Computed values

Q: What does DFT-PBEsol give for Mg2Ta2Ti in I4/mmm, tetragonal?
A: The volume is 18.5 Å3/atom.

Q: What does B1WC give for hexagonal GST147 (+1.5% uniaxial strain along [11-20]) (remark: doubtful)?
A: The calculated minimum direct energy gap is 0.713 eV.

Q: What does DFT-r2SCAN give for zinc-blende boron monophosphide (-3.6% uniaxial strain along [001], other dimensions held)?
A: The ΔE vs. the undeformed cell is 17.84 meV/atom and the axial stress under uniaxial loading (tensile positive) is -13.61 GPa.

Task: estimate the DFT-PBEsol result for AuSbTe in C2/c, monoclinic.
Answer: formation energy -0.12 eV atom⁻¹

Task: estimate the HSEsol result for Hf6PtAl2 in P-62m, hexagonal.
Answer: calculated bandgap energy 0.00 eV

Q: What does DFT (LDA) give for InGaAl2P2Sb2 in Pm?
A: The formation energy is -0.27 eV atom⁻¹.

Q: What does BEEF-vdW give for CaLaInSn in F-43m, cubic?
A: The DOS near E_F (about ±0.2 eV) is 0.672 states/eV per atom, the avg. Fermi velocity v_F is 5.807 10⁵ m/s, the Hill shear modulus is 16.81 GPa, the modulus of elasticity (Hill average) is 44.22 GPa, the elastic modulus C11 is 48.65 GPa and the elastic modulus C12 is 35.47 GPa.

Q: What does r²SCAN+rVV10 give for SiSSe in Ima2, orthorhombic (+2% biaxial strain in the (010) plane, other dimensions held)?
A: The ΔE vs. the undeformed cell is 4.097 meV/atom and the average in-plane normal stress (+ tensile, − compressive) is 1.208 GPa.

Q: What does DFT (LDA) give for VIrCo in P6_3/mmc, hexagonal (+0.75% biaxial strain in the (0001) plane)?
A: The volume is 12.0 Å3/atom.

Task: estimate the MACE-MPA-0 (machine-learned potential) result for NaScTe2 in P6_3/mmc, hexagonal.
Answer: volume 29.9 Å3/atom

Q: What does optB86b-vdW+SOC give for gamma′-trinickel aluminide in Pm-3m, cubic?
A: The DOS near E_F (about ±0.2 eV) is 0.924 states/eV per atom, the largest atomic spin magnetic moment is 0.234 μB and the maximum absolute m_orb over all atomic sites is 0.014 μB.
When it is measured, the ordered moment is 0.075 μB (cubic Cu3Au type (L1_2), for Ni, magnetisation).

Q: What does HISS+SOC give for ordered PbS0.75Se0.25 in Pmmm, orthorhombic?
A: The calculated bandgap energy is 0.28 eV.

Q: What does rVV10 give for DyGeTe3 in P-31m?
A: The magnetic moment is 0.98 μB per atom.

Q: What does DFT-PBEsol give for Cs2KNaOI2 in Immm, orthorhombic?
A: The lowest zone-center optical phonon frequency (negative if imaginary) is 24.91 1/cm, the mean high-frequency relative permittivity is 3.285 and the static refractive index n(0) averaged over directions is 1.812.

Task: estimate the MS-B86bl result for rock-salt TiN in Fm-3m.
Answer: DOS near E_F (about ±0.2 eV) 0.405 states/eV per atom and avg. Fermi velocity v_F 7.371 10⁵ m/s

Q: What does DFT (LDA) give for Cu3Sn in P63/mmc (-2% biaxial strain in the (0001) plane) (remark: doubtful)?
A: The DOS near E_F (about ±0.2 eV) is 0.284 states/eV per atom and the ΔE vs. the undeformed cell is 6.558 meV/atom.

Task: estimate the DFT-r2SCAN result for FrCsAgTlCl6 in F-43m.
Answer: D_calc 4.868 g cm⁻³, average nearest-neighbor distance 2.861 Å, a-axis length 10.63 Å and average nearest-neighbor distance at the 6-coordinate Tl site 2.629 Å

Q: What does DFT-HSE06 give for Rb2SnBrI3 in Immm?
A: The calculated bandgap energy is 1.28 eV.

Q: What does DFT (LDA) give for Ti2PtAgAl2 in P-6m2?
A: The DOS near E_F (about ±0.2 eV) is 0.825 states/eV per atom.

Q: What does DFT (LDA) give for TlSe-type In0.5Ga0.5Te in I4/mcm, tetragonal (at 4 GPa)?
A: The volume is 24.9 Å3/atom.

Task: estimate the DFT-PBEsol result for EuNi2Si2 in I4/mmm, tetragonal.
Answer: magnetic moment 0.00 μB per atom

Task: estimate the DFT-PBEsol result for LaAgIn5 in P4/mmm, tetragonal.
Answer: formation energy -0.31 eV atom⁻¹

Task: estimate the HSEsol result for Cs2SnHgI6 in R-3, rhombohedral.
Answer: calculated bandgap energy 0.00 eV

Task: estimate the DFT-r2SCAN result for Ca2BN2Br in R-3m, rhombohedral.
Answer: formation energy -1.70 eV atom⁻¹